Calculated properties

Mg2Hg2ZnTe5 in I-4m2 (-1% biaxial strain in the (001) plane) was studied in r²SCAN, where its volume equals 33.2 Å³/atom. Within LDA, Pd5MnSb in P4/mmm, #123 is found to have a density of states within about 0.2 eV of the Fermi energy of 0.316 states/eV per atom, a spin polarization around the Fermi energy of 50.27 %, a polycrystalline shear modulus in the Voigt-Reuss-Hill approximation of 65.78 GPa, a modulus of elasticity (Hill average) of 175.9 GPa, a C11 of 238.9 GPa and a C12 of 135.2 GPa. Experiment gives HfSiSe (P4/nmm) a volume of 18.27 Å³/atom (diffraction). Within PET-OMat-S (machine-learned potential), HfSiSe in P4/nmm is found to have a volume of 18.4 Å³/atom. MnMg6As2 in P-62m, #189 was studied in GGA-PBEsol, where its density of states within about 0.2 eV of the Fermi energy equals 0.601 states/eV per atom, its spin polarization around the Fermi energy equals -50.04 % and its maximum local spin moment equals 3.399 μ_B.